DFT results

Formula & Symmetry & System & Functional & Remark & Result & measured \\
\hline
Rb$_{5}$CuBiSb & R3m, no. 160 & - & DFT (PBEsol) & - & cell volume per atom 39.8 Å^3/atom & - \\
alpha-tetrathiafulvalene (C6H4S4) & P21/c & +1.5% biaxial strain in the (001) plane, other dimensions held & r2SCANh & - & computed direct band gap 2.163 eV & - \\
TaRuPd$_{4}$ & F$\bar{4}$3m, no. 216 & - & DFT (r2SCAN) & - & elastic stiffness c44 87.91 GPa; maximum local spin moment 1.689 μ_B; Poisson's ratio ν$_{H}$ in the Hill approximation 0.324; aggregate compressional wave velocity V$_{P}$ 5.021 km/s; polycrystalline transverse sound velocity 2.565 km/s; Θ$_{D}$ (elastic) 342.5 K & - \\
MgHg$_{2}$Zn$_{3}$S$_{6}$ & Cm, no. 8 & - & DFT (LDA) & doubtful: it includes the strain energy of another functional's geometry & E$_{f}$ -0.75 eV/atom & - \\
AlB2-type CrB$_{2}$ & - & (0001) plane strained biaxially by +3% & PET-OMat-S (machine-learned potential) & - & cell volume per atom 7.8 Å^3/atom & unstrained CrB2 (P6/mmm): volume 7.82 Å³/atom (diffraction) \\
FeCuAl & P4/nmm & spins up-up-down-down & DFT (PBEsol) & - & total magnetic moment per atom 0.00 μ_B/atom & - \\
Be2Zn2STe3 & Pmm2 & - & B1WC & - & computed band gap 2.37 eV & - \\
C$_{6}$H$_{10}$F$_{6}$N$_{2}$Si & P2/c, no. 13 & under 8 GPa & DFT (LDA) & - & hole effective mass (harmonic mean over directions) 2.745 m_0 & - \\
PbPr2Sc2O7 & I4/mmm & at 4 GPa & DFT (PBEsol) & - & density of states within about 0.4 eV of the Fermi energy 0.983 states/eV per atom; degree of spin polarisation around E$_{F}$ 97.66 %; maximum local spin moment 1.867 μ_B & - \\
Nb$_{3}$Zr$_{2}$W$_{3}$ & Immm, no. 71 & lattice fixed to that of Nb$_{3}$V$_{2}$W$_{3}$ & DFT (r2SCAN) & - & K$_{0}$ 274 GPa & - \\
InGaS$_{3}$ & P6$_{1}$, no. 169 & uniaxially strained by -1.5% along [0001] & WC & - & computed band gap 2.07 eV & unstrained InGaS3 (P61): band gap 2.73 eV (imaging spectroscopic ellipsometry) \\
Sb$_{4}$S$_{2}$TeSeCl$_{4}$ & Cm, no. 8 & - & PET-OMat-S+D3(BJ) (machine-learned potential) & doubtful: it relaxed to a cell whose proportions differ from the given one's by over 8% & E$_{f}$ -0.64 eV/atom & - \\
Sc4Po3Te & Pm-3m & - & optB88-vdW & without LO-TO splitting & highest Γ-point phonon frequency 181 cm⁻¹ & - \\
Ta2MoPt & P4/mmm & - & r2SCAN+SOC & - & density of states within about 0.2 eV of the Fermi energy 0.812 states/eV per atom; ⟨v$_{F}$⟩ 3.898 10⁵ m/s & - \\
TaMnIr6 & P4/mmm & - & MACE-MPA-0 (machine-learned potential) & - & cell volume per atom 14.7 Å^3/atom & - \\
MgZnGe & P6$_{3}$/mmc, no. 194 & - & HSEsol & - & cell volume per atom 18.4 Å^3/atom & - \\
SrSn3Ti4O12 & Amm2 & at 4 GPa & DFT (r2SCAN) & - & longest Sn bond length in the first coordination shell 2.387 Å; volumetric change -7.540 % & - \\
Sc4Ta3NbO16 & C2 & - & DFT (r2SCAN) & - & E$_{f}$ -3.47 eV/atom & - \\
Ta3Ag & Pm-3n & - & PET-MAD-S 1.6 (machine-learned potential) & - & E$_{f}$ 0.25 eV/atom & - \\
Mn$_{2}$Ni$_{5}$Si & Pbam, no. 55 & - & DFT (PBEsol) & - & density of states within about 0.4 eV of the Fermi energy 0.615 states/eV per atom; degree of spin polarisation around E$_{F}$ -16.55 %; maximum local spin moment 3.304 μ_B & - \\
ordered RbO$_{4}$I$_{0.5}$Br$_{0.5}$ & I$\bar{4}$m2, no. 119 & under 5 GPa & HSE06+BSE & - & ground-state direct-exciton binding energy 2.598 eV; lowest bright exciton energy 3.350 eV & - \\
ZnO & - & +2.4% (10$\bar{1}$0) biaxial strain, out-of-plane dimension fixed & SCAN+rVV10 & - & computed band gap 1.02 eV & unstrained ZnO (P63mc): band gap 3.2 eV (bulk) \\
Ta$_{2}$Nb$_{4}$As$_{3}$Bi$_{3}$ & Cm, no. 8 & - & DFT (r2SCAN) & - & crystallographic density D$_{x}$ 10.83 g/cm^3; mean distance to the closest neighbouring atom 2.685 Å; lattice parameter a 12.89 Å; b 3.609 Å; c-axis lattice parameter 10.89 Å; lattice parameter β (conventional cell) 106.4 degrees & - \\
VMoWReSe$_{8}$ & Pmm2, no. 25 & - & HSE06+D3(BJ) & - & cell volume per atom 18.2 Å^3/atom & - \\
Sr$_{2}$FeZnO$_{6}$ & Fm$\bar{3}$m, no. 225 & - & DFT (LDA) & - & total magnetic moment per atom 0.40 μ_B/atom & - \\
Ag$_{2}$Li$_{2}$TiS$_{4}$ & I$\bar{4}$2m, no. 121 & uniaxially strained by +1% along [001] & DFT (PBEsol) & - & computed band gap 1.74 eV & - \\
NbGaF$_{3}$ & Pm$\bar{3}$m, no. 221 & - & SCAN & - & cell volume per atom 15.4 Å^3/atom & - \\
Mg3BN3 & P4/mmm & - & PET-OMat-S (machine-learned potential) & - & cell volume per atom 10.9 Å^3/atom & Mg3BN3 (P63/mmc): volume 12.46 Å³/atom (diffraction) \\
SnSi$_{8}$C & R3m, no. 160 & -2.4% strain along the [11$\bar{2}$0] axis, no transverse cell relaxation & HSEsol & - & density of states within about 0.2 eV of the Fermi energy 0.096 states/eV per atom; E(ε) − E(0) 4.967 meV per atom; uniaxial stress (tension positive) -3.877 GPa & - \\
ordered K$_{0.5}$Rb$_{0.5}$CdSbCl$_{6}$ & C2, no. 5 & lattice fixed to that of KRbCd$_{2}$Ir$_{2}$Cl$_{12}$ & DFT (PBEsol) & doubtful & hole effective mass (harmonic mean over directions) 3.684 m_0 & - \\
CuRuAl$_{12}$ & R$\bar{3}$, no. 148 & - & DFT (PBEsol) & - & density of states within about 0.4 eV of the Fermi energy 0.349 states/eV per atom & - \\
SbInO$_{3}$ & Pnma, no. 62 & - & sX-LDA & - & computed direct band gap 2.816 eV; median energy of optical transitions 7.170 eV & - \\